DFT results

C6N6O3 [P21/c], at 4 GPa by HSE06+D3(BJ) → volume 11 Å³/atom; vs experiment: C6N6O3 (P21/c) at ambient pressure: volume = 13.90 Å³/atom (293 K, diffraction)
NiSn$_{8}$ [P$\bar{6}$2m, no. 189] by HSE06 → volume 25 Å³/atom
CoNi$_{2}$Cu$_{3}$Al$_{6}$ [Pm, no. 6], +1.5% isotropic strain within the (001) plane by r²SCAN (remark: doubtful) → energy relative to the unstrained cell 3.999 meV/atom, mean in-plane stress, positive in tension 3.499 GPa
Si$_{2}$HCl$_{5}$ [P2$_{1}$/c, no. 14], at a pressure of 1 GPa by r2SCAN+D3(BJ)-ATM → theoretical smallest direct gap 5.195 eV